Q: What does DFT (PBEsol) give for PbPtS₂ in P4bm?
A: The volume per atom is 21.2 Å3/atom.

Task: estimate the r2SCAN meta-GGA result for TlTeF₅ in P2₁/m.
Answer: volume per atom 17.9 Å3/atom
As measured, TlTeF5 (Pnma) has a volume of 17.93 Å³/atom (diffraction).

Q: What does DFT (PBEsol) give for TiRe₄OsN₂ in P6̄m2?
A: The volume per atom is 11.9 Å3/atom.

Q: What does r2SCAN+rVV10 give for KNaMg₂Cl₆ in R3?
A: The volume per atom is 22.9 Å3/atom.

Q: What does r2SCAN meta-GGA give for Ag₃Hg₃Sn₄O₁₂ in P6̄2m?
A: The volume per atom is 15.8 Å3/atom.

Q: What does r2SCAN meta-GGA give for Cu₂CdO₄ in I4₁/amd?
A: The volume per atom is 12.2 Å3/atom.

Task: estimate the r2SCAN meta-GGA result for TbNbC₂ in R3̄m.
Answer: volume per atom 13.4 Å3/atom

Q: What does r2SCAN meta-GGA give for AlWReO₈ in P2/m?
A: The volume per atom is 14.8 Å3/atom.

Task: estimate the r2SCAN meta-GGA result for K₃ZnF₅ in P4/mmm.
Answer: volume per atom 16.3 Å3/atom

Task: estimate the vdW-DF-cx result for Cd₃O(OH)₄ in R3̄m.
Answer: volume per atom 10.3 Å3/atom

Task: estimate the r2SCAN+rVV10 result for sulvanite Cu₃NbTe₄.
Answer: volume per atom 25.7 Å3/atom

Task: estimate the r2SCAN meta-GGA result for Y₃Zr₇Si₆ in P6̄2m.
Answer: volume per atom 20.6 Å3/atom

Q: What does r2SCAN meta-GGA give for TiFeOsSi in F4̄3m?
A: The volume per atom is 12.5 Å3/atom.

Q: What does r2SCAN meta-GGA give for Ba₂IrTaO₆ in Fm3̄m?
A: The volume per atom is 13.4 Å3/atom.

Task: estimate the r2SCAN meta-GGA result for LiCo(CO3)2 in R-3.
Answer: volume per atom 8.5 Å3/atom

Q: What does r2SCAN meta-GGA give for La₂SbO₂ in I4/mmm?
A: The volume per atom is 23.1 Å3/atom.